First-principles data

## GeBiTe3 (No. 148), [1-100] axis strained uniaxially by +1.5%
rVV10 results
strain energy Es: 0.906 meV atom⁻¹
longitudinal stress in uniaxial tension (+) or compression (−): 0.536 GPa

## Au5Ta (No. 12)
PBEsol results
θD from elastic constants: 180.1 K

## ZnN6 (No. 14), [010] axis strained uniaxially by -1.5%
r²SCAN+D3(BJ) results
strain energy Es: 0.232 meV atom⁻¹
longitudinal stress in uniaxial tension (+) or compression (−): -0.357 GPa

## Ti2WTaC4 (No. 160)
PBEsol results
softest optical mode frequency at q = 0 (negative if unstable): 92.49 cm^-1

## CdLuCsBr6 (No. 149)
HSE06 results
remark: without LO-TO splitting
maximum zone-center phonon frequency (no LO-TO splitting): 172 cm^-1

## ZnO (No. 87)
PET-OMAD-S (machine-learned potential) results
volume per atom: 14.0 Å^3/atom
experiment: ZnO (P63mc): volume 11.90 Å³/atom (293 K, diffraction)

## Sn2Se3Te (No. 187)
MS2 results
remark: doubtful
mean density of states in a window of roughly ±0.4 eV centred on EF: 0.427 states/eV per atom

## Pd2AlSn3 (Pn-3m)
PBEsol results
θD from elastic constants: 228.2 K

## GaCo2Sc3 (No. 123), ε = -3.6% along [001], all other strain components zero
PBEsol results
computed electronic band gap: 0.00 eV

## AsSeCl (C2/m), at 3 GPa
LDA results
volume per atom: 21.5 Å^3/atom

## Pd2CaP4 (No. 139)
rev-vdW-DF2 results
computed electronic band gap: 0.00 eV

## AgPtZr4 (No. 123)
PBEsol results
volume per atom: 20.1 Å^3/atom